Q: What does PBEsol give for dhcp Al in P63/mmc (+2% biaxial strain in the (0001) plane) (remark: without LO-TO splitting)?
A: The top zone-centre optical mode is 327 1/cm.

Q: What does PBEsol give for ordered Cd0.5Hg0.5Te in P-4m2 (at 2 GPa) (remark: without LO-TO splitting)?
A: The top zone-centre optical mode is 161 1/cm.

Task: estimate the PET-OMat-S (machine-learned potential) result for Bi2SnSe4 in I-4m2 (remark: without LO-TO splitting).
Answer: top zone-centre optical mode 136 1/cm

Task: estimate the PBEsol result for NaLiO in P4/nmm (-0.8% biaxial strain in the (001) plane) (remark: without LO-TO splitting).
Answer: top zone-centre optical mode 594 1/cm

Task: estimate the r2SCAN result for As2GaN3 in P3m1 (remark: without LO-TO splitting).
Answer: top zone-centre optical mode 836 1/cm

Task: estimate the rev-vdW-DF2 result for osbornite (titanium nitride) (remark: without LO-TO splitting).
Answer: top zone-centre optical mode 525 1/cm

Q: What does r2SCAN give for GaCuSeTe in P4/mmm (remark: without LO-TO splitting)?
A: The top zone-centre optical mode is 178 1/cm.

Q: What does PBEsol give for GeSn2N4 in P21/m (+5.4% shear strain between [100] and [010]) (remark: without LO-TO splitting)?
A: The top zone-centre optical mode is 831 1/cm.

Task: estimate the PET-OMAD-S+D3(BJ) (machine-learned potential) result for hexagonal gallium nitride (remark: without LO-TO splitting).
Answer: top zone-centre optical mode 690 1/cm
As measured, it has a highest zone-centre phonon of 692 cm⁻¹ (300 K, inelastic x-ray scattering).

Q: What does PBE+D3(BJ) give for CdCl2-type NiCl2 in R-3m (remark: without LO-TO splitting)?
A: The top zone-centre optical mode is 262 1/cm.

Task: estimate the PET-MAD-S 1.6 (machine-learned potential) result for YLi2Te2F in Cmmm (remark: without LO-TO splitting).
Answer: top zone-centre optical mode 410 1/cm

Q: What does r2SCAN give for CsCl-type TlCa (+1.12% shear strain between [001] and [110]) (remark: without LO-TO splitting)?
A: The top zone-centre optical mode is 134 1/cm.

Task: estimate the GFN1-xTB (tight binding) result for B20 CoSi in P213 (-3% biaxial strain in the (001) plane) (remark: without LO-TO splitting).
Answer: top zone-centre optical mode 471 1/cm
Experiment gives unstrained CoSi (P213) a highest zone-centre phonon of 420 cm⁻¹ (single crystal, infrared reflectivity).

Q: What does PET-OMat-S (machine-learned potential) give for Cu2La in P6/mmm (remark: without LO-TO splitting)?
A: The top zone-centre optical mode is 177 1/cm.

Task: estimate the PBEsol result for cuprite-type silver oxide (remark: without LO-TO splitting).
Answer: top zone-centre optical mode 578 1/cm
In experiments on it, the highest zone-centre phonon is 540 cm⁻¹ (powder, 300 K, far-infrared absorption).

Q: What does SevenNet-l3i5 (machine-learned potential) give for TiSiO4 in Pnc2 (remark: without LO-TO splitting)?
A: The top zone-centre optical mode is 819 1/cm.

Q: What does Stillinger-Weber (force field) give for ordered ZnS0.625Se0.375 in P3m1 (remark: without LO-TO splitting)?
A: The top zone-centre optical mode is 463 1/cm.

Q: What does PET-OMat-S (machine-learned potential) give for AlGa2N2As in P3m1 (remark: without LO-TO splitting)?
A: The top zone-centre optical mode is 686 1/cm.

Task: estimate the PBE result for cubic perovskite lead hafnate (remark: without LO-TO splitting).
Answer: top zone-centre optical mode 546 1/cm

Task: estimate the EAM (force field) result for hcp gold (+0.8% biaxial strain in the (11-20) plane) (remark: without LO-TO splitting).
Answer: top zone-centre optical mode 123 1/cm

Q: What does PBE give for MgO in Fm-3m (remark: without LO-TO splitting)?
A: The top zone-centre optical mode is 366 1/cm.
In the lab, it shows a highest zone-centre phonon of 396 cm⁻¹ (rocksalt, single crystal, 300 K, infrared spectroscopic ellipsometry).

Q: What does PBE+D3(BJ) give for ScLuO2Br2 in P4mm (-3.6% biaxial strain in the (001) plane, other dimensions held) (remark: without LO-TO splitting)?
A: The top zone-centre optical mode is 642 1/cm.

Task: estimate the MACE-MPA-0 (machine-learned potential) result for C7Sn in Cm (remark: without LO-TO splitting).
Answer: top zone-centre optical mode 1272 1/cm

Q: What does vdW-DF-C09 give for Cs2FBr in P4/mbm (remark: without LO-TO splitting)?
A: The top zone-centre optical mode is 228 1/cm.